Calculated properties

formula & symmetry & system & method & remark & result & lab value \\
\hline
MnCl3 & P3212 & - & rVV10 & not the ground state & softest optical mode frequency at q = 0 (negative if unstable) 13.95 cm^-1 & - \\
TiRh3 & Pm-3m & - & GGA-PBE & doubtful & average vF 3.993 10⁵ m/s & - \\
AlIn2SbAs2 & I-4m2, no. 119 & - & GGA-PBE & - & volume per atom 29.5 Å³ per atom & - \\
ordered InP0.5As0.5 & P-4m2, no. 115 & - & PBE+D4 & - & c44 37.11 GPa; polycrystalline Poisson's ratio ν (Hill average) 0.297; empirical Vickers hardness estimate 4.222 GPa; longitudinal sound velocity vl (polycrystalline) 4.330 km/s; transverse elastic wave velocity in the polycrystal 2.326 km/s; θD from elastic constants 257.9 K & - \\
hafnium silicate & Cmmm, no. 65 & - & PBE+U & - & hole effective mass (harmonic mean over directions) 1.714 m0 & - \\
GaNaSSe & - & 2D sheet & GGA-PBEsol & - & mean nearest-neighbor separation 2.610 angstrom; thickness between the outermost atoms 6.375 angstrom; a-axis length 3.432 angstrom; average Na-site bond length (4 nearest neighbors) 2.933 angstrom & - \\
TaSbO5 & I4mm, no. 107 & under an applied pressure of 5 GPa & GGA-PBE & - & volume per atom 18.2 Å³ per atom & - \\
PbMgSSe & R3m, no. 160 & - & PET-MAD-S 1.6 (machine-learned potential) & - & VRH shear modulus G 32.87 GPa; Young's modulus (Voigt–Reuss–Hill average) 83.01 GPa; c11 96.06 GPa; c12 36.30 GPa; c13 39.15 GPa; c33 103.8 GPa & - \\
W2SeTe3 & P3m1 & +3.6% biaxial strain in the (0001) plane & optB88-vdW & doubtful: the gap is so narrow that the bands may be crossed or inverted & theoretical lowest direct bandgap 0.433 eV & - \\
GaBPSb & P3m1, no. 156 & (10-10) biaxial strain, ε∥ = +1.6%, ε⊥ = 0 & DFT-LDA & without LO-TO splitting & highest phonon wavenumber at q = 0 (without LO–TO splitting) 650 cm^-1 & - \\
rock-salt ZnO & Fm-3m & -2% biaxial strain in the (110) plane & GGA-PBE & - & theoretical lowest direct bandgap 1.894 eV & unstrained ZnO (P63mc): band gap = 3.35 eV (300 K) \\
MoHfAg2F12 & Cmmm, no. 65 & -2% [010] uniaxial strain & rev-vdW-DF2 & doubtful: the gap is so narrow that the bands may be crossed or inverted & theoretical band gap 0.03 eV & - \\
Te & Pm-3m & - & RPBE+D3 & - & electronic density of states near the Fermi level (within about 0.4 eV) 0.581 states/eV per atom; energy per atom referenced to the P3121 structure 42.90 meV/atom & - \\
rock-salt InN & Fm-3m & +0.75% uniaxial strain along [001] & MACE-MPA-0 (machine-learned potential) & - & volume per atom 13.0 Å³ per atom & unstrained InN (P63mc): volume = 15.39 Å³/atom (diffraction) \\
SnBiBr & P3m1 & - & TPSS & doubtful & electronic density of states near the Fermi level (within about 0.2 eV) 0.374 states/eV per atom & - \\
paraelectric LiNbO3 & R-3c & - & GGA-PBE & - & electron effective mass 0.57 m0 & - \\
lead tellurite & P2_1/m, no. 11 & - & BLYP & - & hole effective mass (harmonic mean over directions) 1.307 m0 & - \\
In2GaSb3 & Cmcm, no. 63 & - & GGA-PBEsol & - & E_form 0.12 eV per atom & - \\
ordered Ga2.5Al0.5N2As & P3m1, no. 156 & strained +2.25% in shear between [0001] and [1-100] & r2SCAN meta-GGA & - & energy relative to the unstrained structure 1.267 meV/atom; shearing stress 1.236 GPa & - \\
HfSi2O6 & C222, no. 21 & - & GGA-PBE & - & a-axis length 5.211 angstrom; unit-cell edge length b 9.892 angstrom; unit-cell parameter c 6.016 angstrom; ρ_calc 3.541 g/cc; mean nearest-neighbor separation 1.664 angstrom & - \\
GeCoSi & F-43m, no. 216 & - & revPBE & - & electronic density of states near the Fermi level (within about 0.2 eV) 0.426 states/eV per atom; average vF 6.476 10⁵ m/s & - \\
Sc4YN5 & I4/m, no. 87 & +1% biaxial strain parallel to (110) & GGA-PBEsol & - & energy relative to the unstrained structure 3.206 meV/atom; half-trace of the in-plane stress tensor (compression negative) 4.262 GPa & - \\
NbTiBa2O6 & Fm-3m, no. 225 & under an applied pressure of 8 GPa & GGA-PBEsol & - & theoretical band gap 0.00 eV & - \\
TaGe & Fm-3m & - & GGA-PBEsol & - & polycrystalline Poisson's ratio ν (Hill average) 0.326; longitudinal sound velocity vl (polycrystalline) 4.604 km/s; transverse elastic wave velocity in the polycrystal 2.342 km/s; θD from elastic constants 300.2 K & - \\
Zr2SnBaO6 & Pmm2, no. 25 & - & GGA-PBE & - & longest Sn–neighbour distance in the first coordination sphere 2.414 angstrom & - \\
ordered Sn0.5Ge0.5 & P-6m2, no. 187 & - & GGA-PBEsol & - & volume per atom 28.5 Å³ per atom & - \\
ZrHf2Se3Te3 & Cm, no. 8 & - & vdW-DF2 & - & electronic density of states near the Fermi level (within about 0.2 eV) 0.176 states/eV per atom & - \\
Al2Ga2N3As & Pm, no. 6 & +2% [100] uniaxial strain & WC & - & electronic density of states near the Fermi level (within about 0.2 eV) 0.070 states/eV per atom & - \\
Pt6GaBi & P4/mmm & - & DFT-LDA & - & electronic density of states near the Fermi level (within about 0.2 eV) 0.489 states/eV per atom & - \\
tantalum pentoxide & Cmmm, no. 65 & - & PET-OMAD-S (machine-learned potential) & without LO-TO splitting & highest phonon wavenumber at q = 0 (without LO–TO splitting) 828 cm^-1 & - \\
Ge2Ga2S5 & P-3m1 & - & SCAN & doubtful: it includes the strain energy of another functional's geometry & E_form -0.45 eV per atom & - \\
1T-platinum diselenide & - & +3% biaxial strain parallel to (0001) & PBE+D3(BJ) & - & volume per atom 20.2 Å³ per atom & unstrained PtSe2 (P-3m1): volume = 20.18 Å³/atom (diffraction) \\